Computed values

1. silver chloride [P6₃mc]: GGA-PBEsol CBM effective mass 0.26 m_e [measured: AgCl (Fm-3m): electron mass = 0.302 m_e]
2. ordered CdS₀.₅Se₀.₅ [R3m], +0.5% biaxial strain in the (0001) plane: vdW-DF CBM effective mass 0.08 m_e
3. aluminum antimonide, -0.5% uniaxial strain along [111]: PBE+D3 (remark: doubtful: the k-points may have missed a band edge, or a crossing of bands) CBM effective mass 0.35 m_e [measured: unstrained AlSb (F-43m): electron mass = 0.3 m_e (mean value)]
4. LaNO₂Zr [Pmma]: revPBE CBM effective mass 0.53 m_e